First-principles data

Calculations on Rh$_\text{Al}^{×}$ in NbRh$_{2}$Al (space group #123) (calculated in a cell of 32 atoms) with PBEsol yield a density of states within about 0.4 eV of the Fermi level of 0.667 states/eV per atom. With r2SCAN+D3(BJ)-ATM, we obtain for Va$_\text{Si}^{×}$ in ordered CdSn$_{0.5}$Si$_{0.5}$As$_{2}$ (space group #121) (calculated in a cell of 32 atoms) a density of states within about 0.4 eV of the Fermi level of 0.339 states/eV per atom. With r2SCAN+SOC, we obtain for a neutral Sr-on-Ca antisite (next to 3 Ca, 1 Sr and 12 Zn) in SrCa3Zn8 (space group P3m1) (36-atom cell) a density of states within about 0.4 eV of the Fermi level of 0.437 states/eV per atom. Calculations on Hf$_\text{Sc}$ in ScRhCu$_{4}$ (space group #216) (substituted fraction x = 1/4) with r2SCAN yield a density of states within about 0.4 eV of the Fermi level of 0.606 states/eV per atom. When EuAu5 (P6/mmm) is measured, the ordered moment is 7 μB (single crystal, for Eu, 2 K, saturation magnetisation). Calculations on EuAu$_{5}$ (space group #191) with PBEsol yield a density of states within about 0.4 eV of the Fermi level of 1.550 states/eV per atom, a spin polarisation near the Fermi level of 78.51 % and a largest spin moment on one atom of 6.806 μB. With r2SCAN-L, we obtain for MoCo3Si4 (space group R3) a density of states within about 0.4 eV of the Fermi level of 0.738 states/eV per atom. Calculations on La$_{4}$PtSeS$_{2}$ (space group #10) with mBEEF yield a density of states within about 0.4 eV of the Fermi level of 0.698 states/eV per atom. With r2SCAN, we obtain for Mg$_{2}$YAg (space group #44) a density of states within about 0.4 eV of the Fermi level of 0.537 states/eV per atom, a shear modulus (Hill average) of 27.16 GPa, a Young's modulus (Hill average) of 69.88 GPa, a Poisson's ratio (Hill average) of 0.287, a longitudinal speed of sound in a polycrystal of 4.453 km/s and a transverse speed of sound in a polycrystal of 2.435 km/s. Calculations on La$_{5}$Ni$_{5}$Cu$_{2}$ (space group #12) with LDA yield a density of states within about 0.4 eV of the Fermi level of 0.702 states/eV per atom. With r2SCAN, we obtain for Hf$_\text{Zr}^{×}$ in Hf$_{4}$ZrC$_{4}$N (space group #160) (calculated in a cell of 40 atoms) a density of states within about 0.4 eV of the Fermi level of 0.138 states/eV per atom. With GFN1-xTB (tight binding), we obtain for a neutral Si vacancy (site 3 of 6) in SnSi6CGe6 (space group P1) (28-atom cell) a density of states within about 0.4 eV of the Fermi level of 0.435 states/eV per atom. Calculations on Cr substituting for Sn (site 1 of 2) in ZrSn3Se8 (space group P-1) (1 in 6) with rVV10 (remark: doubtful: the moment doesn't fit the electron count, so bands are partly filled on this k-mesh) yield a density of states within about 0.4 eV of the Fermi level of 0.507 states/eV per atom, a spin polarisation near the Fermi level of 12.80 %, a net spin moment of the cell of 2.667 μB and a largest spin moment on one atom of 2.684 μB. Calculations on Ti$_{2}$PBi (space group #194) with LDA yield a density of states within about 0.4 eV of the Fermi level of 0.581 states/eV per atom. Calculations on ZrTi3Mn2 (space group P4/mmm) with HISS yield a density of states within about 0.4 eV of the Fermi level of 0.545 states/eV per atom. Calculations on Br$_\text{S}$ in In$_{2}$GeSTe$_{2}$ (space group #107) (substituted fraction x = 1/5) with HSE12s yield a density of states within about 0.4 eV of the Fermi level of 0.295 states/eV per atom. Calculations on Si$_\text{C}$ (next to 2 Nb, 3 Ta and 1 Ti) in Ta$_{3}$Nb$_{2}$TiC$_{6}$ (space group #2) (substituted fraction x = 1/12) with HISS yield a density of states within about 0.4 eV of the Fermi level of 0.247 states/eV per atom. Calculations on Sr$_{2}$Pd$_{6}$Sn (space group #12) with PBEsol yield a density of states within about 0.4 eV of the Fermi level of 0.364 states/eV per atom, a shear modulus (Hill average) of 34.62 GPa, a Young's modulus (Hill average) of 93.37 GPa, a Poisson's ratio (Hill average) of 0.348, a longitudinal speed of sound in a polycrystal of 4.116 km/s and a transverse speed of sound in a polycrystal of 1.985 km/s. Calculations on Ta$_{2}$NbWS$_{8}$ (space group #156) with MGGAC yield a density of states within about 0.4 eV of the Fermi level of 0.502 states/eV per atom. Calculations on Ni$_\text{Cr}^{×}$ in CrNi$_{9}$Cu$_{2}$ (space group #123) (calculated in a cell of 48 atoms) with PBEsol (remark: doubtful) yield a density of states within about 0.4 eV of the Fermi level of 1.428 states/eV per atom, a spin polarisation near the Fermi level of -28.67 %, a net spin moment of the cell of 15.14 μB and a largest spin moment on one atom of 1.016 μB. Calculations on Y$_{8}$NSe$_{3}$S$_{3}$ (space group #166) with r2SCAN+rVV10+SOC yield a density of states within about 0.4 eV of the Fermi level of 0.351 states/eV per atom. With r2SCAN, we obtain for Tl$_\text{Ga}$ (4-fold site) in Sr$_{2}$Rh$_{4}$ZnGa$_{3}$ (space group #21) (substituted fraction x = 1/9) a density of states within about 0.4 eV of the Fermi level of 0.348 states/eV per atom. Calculations on AgAuSn$_{8}$ (space group #13) with rMS-RPBEl yield a density of states within about 0.4 eV of the Fermi level of 0.429 states/eV per atom. With r2SCAN, we obtain for Pb substituting for Ag (next to 12 Ag) in Ag3Cu2 (space group R-3m) (1 in 21) a density of states within about 0.4 eV of the Fermi level of 0.279 states/eV per atom. With WC, we obtain for Hf$_{2}$Pd (space group #227) a density of states within about 0.4 eV of the Fermi level of 1.080 states/eV per atom.